r²SCAN run on GaAl5PAs5 (R3), neutral Al-on-As antisite defect (site 2 of 3), 24-atom cell, from the pure elements finished: defect formation energy = 3.83 eV
r²SCAN+D3(BJ)-ATM run on Mg4Pt4Zn3In (P-43m) finished: formation energy per atom = -0.55 eV atom⁻¹
HSEsol run on W3Cr2 (P4/mmm), (0 0 1)-oriented surface, 7.6 Å film finished: electronic density of states near the Fermi level (within about 0.2 eV) = 0.854 states/eV per atom
HSEsol run on Cd2Hg2ZnS5 (I-4m2), (1 0 0)-oriented surface, 4.0 Å film finished: calculated minimum direct band gap = 2.623 eV
r²SCAN run on Hf5Si3 (P63/mcm), Ru atom occupying a Si lattice site, 1 in 12 finished: a-axis lattice constant = 7.860 angstrom, lattice parameter c = 5.516 angstrom, average distance from the impurity site to the 11 nearest atoms = 2.857 angstrom, relative change in volume per atom = 0.506 %
PBEsol+DMFT run on TiV2C2 (Immm), N substituting for C, 12.5% N finished: long-time d-shell moment in the paramagnet (maximum over sites) = 0.116 Bohr magnetons, largest instantaneous d-shell magnetic moment = 1.771 Bohr magnetons
HSE06 run on BaSr2CrF8 (P-1), neutral Ba-on-Sr antisite defect, 36-atom cell, from the pure elements finished: defect formation energy = 0.15 eV
WC run on scheelite-type zirconium orthosilicate, Pt atom occupying a Si lattice site, 1 in 8 finished: calculated largest gap near E_F = 1.615 eV, calculated gap between the highest occupied and lowest unoccupied levels = 1.615 eV [expt.: undoped ZrSiO4 (I41/amd): band gap = 7.1 eV (estimate from synchrotron-excited luminescence spectra)]
r²SCAN run on Y2MnS4 (Cmc21), neutral S vacancy (site 3 of 4), 28-atom cell (remark: not the ground state) finished: mean outward NN displacement Δr around the defect = 0.123 angstrom, maximum host-atom displacement = 0.174 angstrom
r²SCAN run on Sc2CuSe (Cmcm), (1 1 0)-oriented surface, 10.8 Å film finished: mean nearest-neighbour (NN) spacing = 2.632 angstrom, slab thickness d between the centres of the outermost atoms = 9.986 angstrom, minimum atomic pair distance r_min = 2.551 angstrom
MS-B86bl run on NbAuAl (P-6m2), (11-20)-oriented surface, 8.7 Å film finished: calculated band gap E_g = 0.00 eV
HSE06 run on K2NaGaI4 (P2/m) finished: formation energy per atom = -1.31 eV atom⁻¹
LDA run on Pt4ZnCd2Al (Fmm2) finished: electronic density of states near the Fermi level (within about 0.4 eV) = 0.249 states/eV per atom
r²SCAN run on Ba4IrCuZn2 (P-6m2), (11-20)-oriented surface, 8.9 Å film finished: surface energy = 0.53 J/m²
r²SCAN run on MgHg2Se3 (Cm) finished: Voigt–Reuss–Hill shear modulus = 14.91 GPa, Hill Young's modulus E_H = 40.67 GPa, Poisson's ratio from the Hill-averaged bulk and shear moduli = 0.364, longitudinal acoustic velocity (polycrystalline average) = 3.286 km s⁻¹, polycrystalline transverse sound velocity = 1.520 km s⁻¹, θ_D from the mean sound velocity = 167.1 K
r²SCAN run on ZrTaTiWC4 (Cm) finished: electronic density of states near the Fermi level (within about 0.4 eV) = 0.335 states/eV per atom, Voigt–Reuss–Hill shear modulus = 206.3 GPa, Hill Young's modulus E_H = 502.9 GPa, ΔH_mix relative to ZrTi2WC4 (C2/m) and ZrTa2WC4 (C2/m) = -14.77 meV per atom, Poisson's ratio from the Hill-averaged bulk and shear moduli = 0.219, longitudinal acoustic velocity (polycrystalline average) = 7.445 km s⁻¹
rMS-RPBEl run on Mg2B (C2/m) finished: volume per atom = 16.3 Å^3/atom
r²SCAN run on ilmenite-type zinc tin trioxide, Co atom occupying a Zn lattice site, 1 in 8 finished: total spin moment m_s of the cell = 3 Bohr magnetons, largest atomic spin magnetic moment = 2.633 Bohr magnetons
HSE06 run on SrGa2Al6 (P4/mmm), Ge atom occupying an Al lattice site (site 2 of 3), 1 in 24 (remark: doubtful) finished: energy of substitution = 0.52 eV
r²SCAN run on rhombohedral trinickel carbide, Be atom occupying a Ni lattice site, 1 in 24 finished: electronic density of states near the Fermi level (within about 0.4 eV) = 0.543 states/eV per atom
HSE06 run on TaVMo, (100)-cut slab, about 8 Å thick (on the ordered crystal's own axes), with Nb for the outermost V finished: calculated band gap E_g = 0.00 eV
HSE03 run on LaIr2PdAl4 (R-3m), Cd atom occupying an Al lattice site (13-fold site), 1 in 16 finished: electronic density of states near the Fermi level (within about 0.4 eV) = 0.329 states/eV per atom
r²SCAN+D3(BJ) run on InGaSeTe (P3m1) finished: formation energy per atom = -0.47 eV atom⁻¹
r²SCAN run on MgMnPd6 (I4mm) finished: electronic density of states near the Fermi level (within about 0.4 eV) = 0.707 states/eV per atom, spin polarisation of the electronic states near the Fermi level = -10.60 %, largest atomic spin magnetic moment = 4.293 Bohr magnetons